According to DFT-PBEsol, ordered Ba0.5Sr0.5O2 (C2/m) (16 GPa) has a calculated direct band gap of 2.301 eV. At the rev-vdW-DF2 level, PdSeBr (C2/m) shows a heat of formation of -0.41 eV atom⁻¹. At the SCAN+rVV10 level, HfZr4Se5Te5 (P3m1) (on the lattice of HfTi4Se5Te5) shows a density of electronic states g(E) within roughly 0.4 eV on either side of the Fermi level of 0.267 states/eV per atom. According to HISS, TiRu4In (F-43m) (remark: without LO-TO splitting) has a maximum zone-center phonon frequency (no LO-TO splitting) of 311 cm^-1. At the PET-OMat-S (machine-learned potential) level, AgCu6In (P-6m2) (remark: without LO-TO splitting) shows a maximum zone-center phonon frequency (no LO-TO splitting) of 215 cm^-1. At the DSH level, CdH12TeO9 (R3) (at 3 GPa) shows a calculated band gap of 7.76 eV. At the DFT-r2SCAN level, SrZrTeO6 (P312) (6 GPa) shows an absorption edge at α = 10 μm⁻¹ of 4.785 eV, a spectral reflectance at 589 nm of 10.19 %, a real part of the complex refractive index at 589 nm of 1.938, a k at 589 nm of 0.000, a real part of the complex refractive index at 193 nm of 2.150 and a k at 193 nm of 0.490. At the DFT-PBEsol level, Ni2AgPb (I4/mmm) shows a heat of formation of 0.16 eV atom⁻¹. According to HLE17, InB3P3As (Cm) has a calculated direct band gap of 0.687 eV. At the DFT-PBEsol level, Ga2AlB2As5 (R3m) shows a heat of formation of -0.02 eV atom⁻¹. According to DFT-PBEsol, Pb2Hf2ZrO8 (C2/m) has a cell volume per atom of 15.5 Å³/atom. According to DFT-r2SCAN, In3Ga3NP4As (P1) (under biaxial strain of -1.5% in the (010) plane) has a calculated band gap of 0.71 eV. According to r²SCAN+rVV10, C10H14N4NiO10 (P-1) has a net spin moment of 0.05 μ_B/atom. At the rev-vdW-DF2 level, SrBi2S4 (R-3m) shows a heat of formation of -0.98 eV atom⁻¹. At the r²SCAN+rVV10 level, CaNbVO6 (Cm) (+4.5% shear strain between [010] and [100]) shows a median optical transition energy E_med of 6.655 eV. At the r²SCAN-L level, BaCu2P2 (P4/nmm) (remark: doubtful) shows a density of electronic states g(E) within roughly 0.2 eV on either side of the Fermi level of 0.412 states/eV per atom. According to DFT-PBEsol, Al6BAs7 (R3m) has a cell volume per atom of 21.6 Å³/atom. At the r²SCAN-L level, Hf5In3 (Cmmm) (remark: doubtful: it includes the strain energy of another functional's geometry) shows a heat of formation of -0.11 eV atom⁻¹. According to DFT-r2SCAN, CoGaGe (Pnma) has a heat of formation of -0.10 eV atom⁻¹. At the r²SCAN+D3(BJ) level, B3N2As (Fmm2) shows a density of 3.104 g cm⁻³, an average nearest-neighbor distance of 1.521 Å, a cell parameter a of 2.738 Å, a cell length b of 7.164 Å, a c of 14.77 Å and an As-site bond length averaged over the 3 nearest neighbours of 1.874 Å. According to DFT-r2SCAN, Sc4CoPd2Zn (R-3m) has a single-crystal elastic constant C33 of 166.0 GPa, a single-crystal elastic constant C44 of 45.55 GPa, a Hill-averaged Poisson ratio of 0.326, a polycrystalline longitudinal sound velocity of 5.210 km s⁻¹, a transverse sound velocity v_t of the polycrystalline aggregate of 2.648 km s⁻¹ and an elastic-constant Debye temperature T_D of 341.5 K. At the PET-MAD-S 1.6+D3(BJ) (machine-learned potential) level, Mg2Hg4SSe5 (P3m1) shows a lowest ω_opt(Γ) (< 0 if imaginary) of 17.98 cm^-1. According to CHGNet 0.3.0 (machine-learned potential), RbCrSe2O8 (P-3) has a lowest ω_opt(Γ) (< 0 if imaginary) of 49.78 cm^-1. At the DFT-HSE06 level, BeCdHgSe3 (P3m1) (under biaxial strain of -0.5% in the (0001) plane) shows a calculated direct band gap of 1.199 eV, a harmonic mean of the directional hole effective masses of 0.270 m_e, an E_strained − E_unstrained of 0.406 meV atom⁻¹ and an average in-plane stress (σ_xx + σ_yy)/2 (tensile > 0) of -0.441 GPa. According to MACE-MPA-0 (machine-learned potential), Li8ZrSnO8 (Amm2) has a lowest ω_opt(Γ) (< 0 if imaginary) of 110.5 cm^-1. According to DFT-PBEsol, BaV3O8 (C2/m) has a cell volume per atom of 15.0 Å³/atom. At the DFT-HSE06 level, SrAu2P2 (I4/mmm) shows a density of electronic states g(E) within roughly 0.2 eV on either side of the Fermi level of 0.179 states/eV per atom. At the DFT-PBEsol level, ordered PbCd2Se1.5Te1.5 (Cm) shows a cell parameter a of 7.386 Å, a cell length b of 13.29 Å, a c of 8.601 Å, a density of 6.421 g cm⁻³, an average nearest-neighbor distance of 2.763 Å and a ∠(a, c) of the conventional cell of 114.6 degrees. At the SevenNet-l3i5 (machine-learned potential) level, Mg3BN3 (P4/mmm) shows a cell volume per atom of 10.9 Å³/atom. When Mg3BN3 (P63/mmc) is measured, the volume is 12.46 Å³/atom (diffraction). According to rSCAN, S (Pm-3m) (1.5 GPa) has a cell volume per atom of 16.6 Å³/atom. Measurements on S (Fddd) at ambient pressure find a volume of 25.78 Å³/atom (diffraction). According to DFT-r2SCAN, YBa2Au3O6 (P4/mmm) (fixed YBa2Cu3O6 cell) (remark: doubtful) has a density of electronic states g(E) within roughly 0.4 eV on either side of the Fermi level of 0.152 states/eV per atom. According to r²SCAN+rVV10, TiRuAl (Amm2) (uniaxial [001] strain of +3%, laterally clamped) has a density of electronic states g(E) within roughly 0.4 eV on either side of the Fermi level of 0.917 states/eV per atom.